First-principles data

Within PET-OMat-S (machine-learned potential), cubic nickel germanate (Ni2GeO4) (space group Fd-3m, #227) (at 8 GPa) is found to have a cell volume per atom of 9.9 A^3/atom. Within SevenNet-l3i5 (machine-learned potential), ZrOsGa (space group P-62m) is found to have a cell volume per atom of 16.7 A^3/atom. Measurements on Mg2GeO4 (Fd-3m) at ambient pressure find a volume of 10.01 Å³/atom (diffraction). Within PBEsol, orthorhombic magnesium orthogermanate (Mg2GeO4) (space group Imma, #74) (at 16 GPa) is found to have a cell volume per atom of 9.5 A^3/atom. Measurements on NaScO2 (R-3m) find a volume of 11.77 Å³/atom (diffraction). Within MACE-MPA-0 (machine-learned potential), NaScO2 (space group P63/mmc) is found to have a cell volume per atom of 12.3 A^3/atom. Within vdW-DF2, tetragonal Au2ZnSiS4 (space group I-42m, #121) is found to have a cell volume per atom of 23.0 A^3/atom. Within r2SCAN0+SOC, triclinic lanthanum indium gold oxide LaIn2AuO6 (space group P-1, #2) is found to have a cell volume per atom of 13.5 A^3/atom. Within PBEsol, trigonal titanium niobium aluminum carbide Ti3Nb3Al2C4 (space group P3m1, #156) is found to have a cell volume per atom of 12.7 A^3/atom. Within HISS, orthorhombic VMoPt4 intermetallic (space group Pmmm, #47) is found to have a cell volume per atom of 14.4 A^3/atom. Al5B2P2As5 (space group R3m) was studied in PET-MAD-S 1.6 (machine-learned potential), where its cell volume per atom equals 19.6 A^3/atom. Within r2SCAN+D3(BJ), orthorhombic calcium vanadium oxide Ca2VO3 (space group Immm, #71) (+0.8% uniaxial strain along [010]) is found to have a cell volume per atom of 12.1 A^3/atom. Within PBEsol, cubic strontium ruthenium thallium oxide Sr2RuTlO6 (space group Fm-3m, #225) (remark: not the ground state) is found to have a cell volume per atom of 13.7 A^3/atom. Measurements on InP (F-43m) find a volume of 25.41 Å³/atom (diffraction). zinc-blende InP (space group F-43m) was studied in LDA, where its cell volume per atom equals 24.9 A^3/atom. Within HSE06, monoclinic scandium aluminum telluride ScAlTe3 (space group P2_1/m, #11) is found to have a cell volume per atom of 33.2 A^3/atom. Within r²SCAN, hexagonal AgAu2Al intermetallic (space group P6_3/mmc, #194) is found to have a cell volume per atom of 17.9 A^3/atom. Within HSE06, InGaN2 (space group P3m1) (-2% uniaxial strain along [0001]) is found to have a cell volume per atom of 13.3 A^3/atom. Within LDA, tetragonal GeTe3 (space group P4/mmm, #123) is found to have a cell volume per atom of 28.9 A^3/atom. Si5C (space group Imm2) (at 1.5 GPa) was studied in Tersoff (force field) (remark: doubtful: it relaxed to a cell whose proportions differ from the given one's by over 8%), where its cell volume per atom equals 15.8 A^3/atom. In the lab, GaP (F-43m) shows a volume of 20.24 Å³/atom (diffraction). Within PBEsol, 3C-gallium(III) phosphide is found to have a cell volume per atom of 20.1 A^3/atom. rhombohedral IrAuCu2 intermetallic (space group R3m, #160) was studied in BLYP, where its cell volume per atom equals 15.1 A^3/atom. Experimentally, unstrained SrSe (Fm-3m) has a volume of 30.23 Å³/atom (diffraction). Within PET-MAD-S 1.6 (machine-learned potential), rock-salt strontium selenide (space group Fm-3m, #225) (-2.4% biaxial strain in the (001) plane) is found to have a cell volume per atom of 29.6 A^3/atom. tetragonal WPt2Cu intermetallic (space group P4/mmm, #123) (-0.75% biaxial strain in the (100) plane) was studied in r²SCAN, where its cell volume per atom equals 14.2 A^3/atom. rhombohedral HgZn4SeTe4 (space group R3m, #160) was studied in r²SCAN, where its cell volume per atom equals 28.7 A^3/atom. Within PET-OMat-S+D3(BJ) (machine-learned potential), orthorhombic Ni2CuAgC8N8 (space group Amm2, #38) is found to have a cell volume per atom of 15.6 A^3/atom. In the lab, unstrained BiVO4 (I41/amd) shows a volume of 14.63 Å³/atom (diffraction). tetragonal zircon BVO (-0.8% biaxial strain in the (001) plane) was studied in PBEsol, where its cell volume per atom equals 14.1 A^3/atom. Experimentally, CdTe (F-43m) has a volume of 34.01 Å³/atom (diffraction). Within LDA, wurtzite cadmium telluride is found to have a cell volume per atom of 33.1 A^3/atom. Within SevenNet-l3i5 (machine-learned potential), rhombohedral B7P2Bi3Sb2 (space group R3m, #160) (at 7.5 GPa) is found to have a cell volume per atom of 16.2 A^3/atom. Experimentally, unstrained Cu2HgGeS4 (I-42m) has a volume of 19.84 Å³/atom (diffraction). stannite Cu2HgGeS4 (space group I-42m, #121) (-0.75% uniaxial strain along [110]) was studied in r²SCAN, where its cell volume per atom equals 19.8 A^3/atom. Within r2SCAN+D3(BJ), PdSnSe4 (space group C2/m) is found to have a cell volume per atom of 23.3 A^3/atom. ε-tricobalt nitride (-0.75% biaxial strain in the (11-20) plane) was studied in HISS (remark: doubtful: the cell isn't fully relaxed), where its cell volume per atom equals 11.6 A^3/atom. hexagonal Hf4AlAsN2 (space group P-6m2, #187) was studied in HSE06, where its cell volume per atom equals 15.5 A^3/atom. Within OFR2, orthorhombic TaMo5 intermetallic (space group Cmmm, #65) is found to have a cell volume per atom of 15.8 A^3/atom. Within r2SCAN+D4, orthorhombic AgZn2AlS2O2 (space group Fmm2, #42) is found to have a cell volume per atom of 15.7 A^3/atom.